{"compound": "SrPb3S4", "space_group": "R-3m", "system": "-1% uniaxial strain along [1-100]", "method": "r2SCAN", "unit cell dimension a [Å]": 4.212, "c [Å]": 41.73, "ρ_calc [g/cc]": 6.468, "average nearest-neighbor distance ⟨d_NN⟩ [Å]": 2.985, "shortest bond length from S to its first coordination sphere [Å]": 2.983, "distance from S to its farthest first-shell neighbor [Å]": 3.015}
{"compound": "TiTa2W", "space_group": "Immm, No. 71", "method": "r2SCAN", "unit cell dimension a [Å]": 3.253, "b lattice parameter [Å]": 4.626, "c [Å]": 9.127, "ρ_calc [g/cc]": 14.35, "average nearest-neighbor distance ⟨d_NN⟩ [Å]": 2.744, "average bond length from W to its 8 closest atoms [Å]": 2.772}
{"compound": "SnGe4Si", "space_group": "P3m1, No. 156", "method": "r2SCAN", "unit cell dimension a [Å]": 4.087, "c [Å]": 10.05, "ρ_calc [g/cc]": 4.994, "average nearest-neighbor distance ⟨d_NN⟩ [Å]": 2.462}
{"compound": "Mg2VO4", "space_group": "C2/m, No. 12", "method": "HSE06", "unit cell dimension a [Å]": 10.84, "b lattice parameter [Å]": 3.151, "c [Å]": 4.926, "ρ_calc [g/cc]": 3.439, "average nearest-neighbor distance ⟨d_NN⟩ [Å]": 1.903, "cell angle beta (conventional cell) [degrees]": 110.2, "experiment": "Mg2VO4 (spinel, Fd-3m): density = 3.66 g/cm³ (X-ray density)"}
{"compound": "VF2Cl2", "space_group": "P2/c, No. 13", "system": "at 4.5 GPa", "method": "r2SCAN+D3(BJ)", "unit cell dimension a [Å]": 4.662, "c [Å]": 4.729, "ρ_calc [g/cc]": 3.349, "average nearest-neighbor distance ⟨d_NN⟩ [Å]": 1.970, "volumetric strain [%]": -17.95}
{"compound": "ScSeCl", "space_group": "Pmmn, No. 59", "method": "HSE06+D3", "unit cell dimension a [Å]": 3.748, "b lattice parameter [Å]": 5.353, "c [Å]": 7.581, "ρ_calc [g/cc]": 3.479, "average nearest-neighbor distance ⟨d_NN⟩ [Å]": 2.565, "average bond length from Se to its 4 closest atoms [Å]": 2.690}
{"compound": "MgCaO2", "space_group": "R-3m, No. 166", "system": "-0.8% biaxial strain in the (0001) plane", "method": "r2SCAN", "unit cell dimension a [Å]": 3.161, "c [Å]": 15.73, "ρ_calc [g/cc]": 3.527, "average nearest-neighbor distance ⟨d_NN⟩ [Å]": 2.212, "shortest bond length from O to its first coordination sphere [Å]": 2.174, "distance from O to its farthest first-shell neighbor [Å]": 2.325}
{"compound": "MgCd2Zn4O7", "space_group": "R3m", "method": "r2SCAN", "unit cell dimension a [Å]": 3.295, "c [Å]": 57.85, "ρ_calc [g/cc]": 5.704, "average nearest-neighbor distance ⟨d_NN⟩ [Å]": 1.987}
{"compound": "MnIn", "space_group": "P6/mmm, No. 191", "method": "r2SCAN", "unit cell dimension a [Å]": 5.607, "c [Å]": 4.697, "ρ_calc [g/cc]": 6.613, "average nearest-neighbor distance ⟨d_NN⟩ [Å]": 2.820}
{"compound": "Ge3O4", "space_group": "P21/c, No. 14", "method": "r2SCAN+rVV10", "remark": "doubtful", "unit cell dimension a [Å]": 7.501}
{"compound": "V2Ni", "space_group": "Fmmm, No. 69", "method": "r2SCAN", "remark": "doubtful", "unit cell dimension a [Å]": 3.238}
{"compound": "copper(I) chromite", "space_group": "Cmcm, No. 63", "system": "at 6 GPa", "method": "PBEsol", "unit cell dimension a [Å]": 2.911, "b lattice parameter [Å]": 4.788, "c [Å]": 11.52, "ρ_calc [g/cc]": 6.101, "average nearest-neighbor distance ⟨d_NN⟩ [Å]": 1.855, "shortest bond length from O to its first coordination sphere [Å]": 1.823}
{"compound": "Na4Be4AsP3", "space_group": "I4mm, No. 107", "system": "at 6 GPa", "method": "r2SCAN", "unit cell dimension a [Å]": 5.231, "c [Å]": 12.88, "ρ_calc [g/cc]": 2.788, "average nearest-neighbor distance ⟨d_NN⟩ [Å]": 2.417, "shortest bond length from As to its first coordination sphere [Å]": 2.300, "distance from As to its farthest first-shell neighbor [Å]": 2.300}
{"compound": "Fr3CsPt2H4", "space_group": "Amm2", "system": "-1.5% biaxial strain in the (100) plane", "method": "HSE06", "unit cell dimension a [Å]": 6.447, "b lattice parameter [Å]": 6.324, "c [Å]": 13.47, "ρ_calc [g/cc]": 7.230, "average nearest-neighbor distance ⟨d_NN⟩ [Å]": 2.266, "shortest bond length from Fr to its first coordination sphere [Å]": 3.166}
{"compound": "VBiO5", "space_group": "C2/c", "system": "+1.5% biaxial strain in the (001) plane", "method": "r2SCAN", "unit cell dimension a [Å]": 7.357, "b lattice parameter [Å]": 9.050, "c [Å]": 7.485, "ρ_calc [g/cc]": 5.024, "average nearest-neighbor distance ⟨d_NN⟩ [Å]": 1.805, "shortest bond length from Bi to its first coordination sphere [Å]": 2.046}
{"compound": "SnSi4C5", "space_group": "I-4, No. 82", "method": "r2SCAN", "unit cell dimension a [Å]": 7.083, "c [Å]": 4.496, "ρ_calc [g/cc]": 4.286, "average nearest-neighbor distance ⟨d_NN⟩ [Å]": 1.913}
{"compound": "Ga2AlPSb2", "space_group": "P3m1", "method": "r2SCAN", "unit cell dimension a [Å]": 4.192, "c [Å]": 10.30, "ρ_calc [g/cc]": 4.670, "average nearest-neighbor distance ⟨d_NN⟩ [Å]": 2.510, "shortest bond length from Ga to its first coordination sphere [Å]": 2.359, "distance from Ga to its farthest first-shell neighbor [Å]": 2.656}
{"compound": "BaRuIn3", "space_group": "Pm-3m, No. 221", "method": "r2SCAN", "unit cell dimension a [Å]": 5.185, "ρ_calc [g/cc]": 6.942, "average nearest-neighbor distance ⟨d_NN⟩ [Å]": 2.807}
{"compound": "Cd5STe4", "space_group": "R3m", "system": "-0.8% uniaxial strain along [1-100]", "method": "HSE06", "unit cell dimension a [Å]": 4.523, "c [Å]": 55.83, "ρ_calc [g/cc]": 5.530, "average nearest-neighbor distance ⟨d_NN⟩ [Å]": 2.745, "shortest bond length from Cd to its first coordination sphere [Å]": 2.548, "distance from Cd to its farthest first-shell neighbor [Å]": 2.838}
{"compound": "Sc4Al3GaO12", "space_group": "P-1, No. 2", "method": "r2SCAN", "unit cell dimension a [Å]": 4.949, "b lattice parameter [Å]": 5.254, "c [Å]": 7.280, "ρ_calc [g/cc]": 4.584, "average nearest-neighbor distance ⟨d_NN⟩ [Å]": 1.929}
{"compound": "NbRu2Al", "space_group": "Fm-3m, No. 225", "system": "+1% uniaxial strain along [111]", "method": "r2SCAN", "unit cell dimension a [Å]": 6.164, "ρ_calc [g/cc]": 9.136, "average nearest-neighbor distance ⟨d_NN⟩ [Å]": 2.661, "shortest bond length from Al to its first coordination sphere [Å]": 2.661, "distance from Al to its farthest first-shell neighbor [Å]": 2.692, "average transverse strain [%]": -0.275, "experiment": "unstrained NbRu2Al (Fm-3m): a = 6.135 Å (diffraction)"}
{"compound": "GaAl2As2Sb", "space_group": "Imm2, No. 44", "method": "r2SCAN", "unit cell dimension a [Å]": 4.128, "b lattice parameter [Å]": 12.38, "c [Å]": 5.827, "ρ_calc [g/cc]": 4.408, "average nearest-neighbor distance ⟨d_NN⟩ [Å]": 2.488, "shortest bond length from Al to its first coordination sphere [Å]": 2.462}
{"compound": "CdInPS", "space_group": "R3m", "method": "r2SCAN", "unit cell dimension a [Å]": 4.164, "c [Å]": 20.47, "ρ_calc [g/cc]": 4.704, "average nearest-neighbor distance ⟨d_NN⟩ [Å]": 2.536, "shortest bond length from P to its first coordination sphere [Å]": 2.532, "distance from P to its farthest first-shell neighbor [Å]": 2.541}
{"compound": "Ca2V2O7", "space_group": "P-1", "system": "+2% biaxial strain in the (001) plane", "method": "r2SCAN", "unit cell dimension a [Å]": 6.795, "b lattice parameter [Å]": 7.082, "c [Å]": 6.997, "ρ_calc [g/cc]": 3.292, "average nearest-neighbor distance ⟨d_NN⟩ [Å]": 1.830, "shortest bond length from O to its first coordination sphere [Å]": 1.661, "experiment": "Ca2V2O7 (P-1): a = 6.668, b = 6.923, c = 7.018 Å (powder XRD, on the paper's own axes)"}